tetragonal diplatinum silicide, +1.2% equibiaxial strain in (100) | HSE | volume: 15.5 Å³/atom; vs measured: unstrained Pt2Si (I4/mmm): volume 15.49 Å³/atom (diffraction)
Ge5S3Te2 (Immm) | HSE | computed band gap: 0.16 eV
InGaAlSb3 (P1), Cm-ordered | SevenNet-0 (machine-learned potential) | volume: 28.0 Å³/atom
CoTi2S4 (C2/m) | TPSS | density of states within about 0.2 eV of the Fermi level: 0.609 states/eV per atom
Mo5Rh3Ni2 (Cm), at 10 GPa | HSE | density of states within about 0.2 eV of the Fermi level: 0.608 states/eV per atom
Cu5Zn2Ga (I4/mmm) | v2-sregTM | density of states within about 0.2 eV of the Fermi level: 0.283 states/eV per atom
Sr2CaBi2 (Cmc21) | SevenNet-0 (machine-learned potential) | bulk modulus: 23 GPa
GeGa4Se7 (P-3m1) | r2SCAN+rVV10 | density: 5.738 g/cm³ | mean distance to the nearest neighbour: 2.562 Å | lattice constant a: 3.740 Å | lattice constant c: 21.60 Å | mean distance from the Ga site to its 6 nearest neighbours: 2.643 Å
K2LiAgPbO4 (Cm), constrained to the K2NaLiPbO4 lattice | r²SCAN | mean electron effective mass: 0.41 m_e
Sc3IrO6 (R-3), -0.5% biaxial strain in the (0001) plane | SevenNet-l3i5 (machine-learned potential) | energy relative to the unstrained cell: 0.368 meV/atom | mean in-plane stress, positive in tension: -0.982 GPa
Cu2In2SnSb (R3m) | MS-B86bl (remark: doubtful) | density of states within about 0.2 eV of the Fermi level: 0.321 states/eV per atom
CuInSe2 (R-3m) | GGA-PBEsol | lattice constant a: 3.829 Å | lattice constant c: 18.55 Å | density: 7.112 g/cm³ | mean distance to the nearest neighbour: 2.650 Å; vs measured: CuInSe2 (chalcopyrite, I-42d): density 5.77 g/cm³